First-principles data

Calculations on hexagonal HfLi2 in P6/mmm, #191 with PET-MAD-S 1.6 (machine-learned potential) yield a volume of 18.6 Å³/atom. Calculations on Ta3HfW2 in P4/mmm with r²SCAN yield a crystal density of 16.86 g/cm³, a mean nearest-neighbour distance of 2.803 Å, an a of 3.261 Å, a c-axis length of 10.09 Å and a mean distance between the hafnium site and the 8 closest atoms of 2.996 Å. Calculations on tetragonal MgZnSe2 in P-4m2, #115 (under 2 GPa) with PET-OMat-S (machine-learned potential) yield a volume of 24.4 Å³/atom. With r2SCAN+SOC, we obtain for orthorhombic ZrPdGeSi in Pmn21, #31 a DOS near EF (about ±0.2 eV) of 0.241 states/eV per atom. Calculations on monoclinic CdThBr6 in C2/m, #12 with PET-MAD-S 1.6+D3(BJ) (machine-learned potential) yield a volume of 33.6 Å³/atom. With SevenNet-0+D3(BJ) (machine-learned potential), we obtain for trigonal TeP2O6F2 in P-3, #147 (ε_biax = +1% in the (0001) plane) a volume of 14.9 Å³/atom. Calculations on cubic VIrSn in F-43m, #216 with GGA-PBEsol (remark: doubtful) yield a static εr of 49.7. With B3LYP, we obtain for NaAgGa2O4 in R-3m (1 + 1 superlattice) a median photon energy of the optical transitions of 8.308 eV. With MACE-MPA-0+D3(BJ) (machine-learned potential), we obtain for Sr3SiO5 in P-43m a volume of 15.9 Å³/atom. Measurements on Sr3SiO5 (P4/ncc) find a volume of 14.44 Å³/atom (diffraction). With SevenNet-l3i5 (machine-learned potential), we obtain for tetragonal Ta3W2Co in P4/mmm, #123 (remark: without LO-TO splitting) a top zone-centre optical mode of 189 cm^-1. With WC, we obtain for tetragonal SnTe3 in P4/mmm, #123 a computed energy band gap of 0.00 eV. Calculations on orthorhombic Sr2Y2AgAuSe6 in Amm2, #38 with GGA-PBEsol yield a formation enthalpy of -1.51 eV atom⁻¹. Calculations on monoclinic YSc2Rh3Ni6 in C2/m, #12 with r²SCAN yield a net spin moment of 0.28 Bohr magnetons per atom. Calculations on orthorhombic TaNbRuN3 in Amm2, #38 with GGA-PBEsol yield a volume of 10.6 Å³/atom. Calculations on Sr3Ca3Co2CuAl3 in Cm with SevenNet-0 (machine-learned potential) yield a modulus of rigidity (Hill average) of 7.57 GPa, a Young's modulus E in the Hill approximation of 20.36 GPa, a highest zone-center phonon frequency of the computed cell of 284.2 cm^-1, an enthalpy of mixing ΔH_mix from the R3m end members SrCaCuAl and SrCaCoAl of 3.921 meV/atom, a Poisson's ratio (Voigt–Reuss–Hill average) of 0.345 and a longitudinal sound velocity vl (polycrystalline) of 3.283 km s⁻¹. With GGA-PBEsol, we obtain for monoclinic TiCr5 in C2/m, #12 (fixed TiV5 cell) a DOS near EF (about ±0.2 eV) of 0.798 states/eV per atom.